monoclinic NaLaZn2O4 (P21/c) by DFT (r2SCAN) -> average volume per atom 12.8 A^3/atom
orthorhombic InGaAlSb3 (Imm2) by r2SCAN+rVV10 -> average volume per atom 30.7 A^3/atom
phenacite-type zinc germanate by hybrid DFT (HSE06) -> average volume per atom 13.4 A^3/atom [experiment: volume = 13.41 Å³/atom (diffraction)]
La2Y (Cmcm) by DFT (PBEsol) -> average volume per atom 32.9 A^3/atom
trigonal PdPtTe2 (P-3m1) by DFT (r2SCAN) -> average volume per atom 21.9 A^3/atom
orthorhombic Sc3S4 (Cmmm) by DFT (r2SCAN) -> average volume per atom 19.9 A^3/atom
tetragonal Ba2LaAgTi4O12 (I4/mmm) by hybrid DFT (HSE06) -> average volume per atom 12.1 A^3/atom
orthorhombic lutetium tritelluride (LuTe3) (Cmcm) by rev-vdW-DF2 -> average volume per atom 29.2 A^3/atom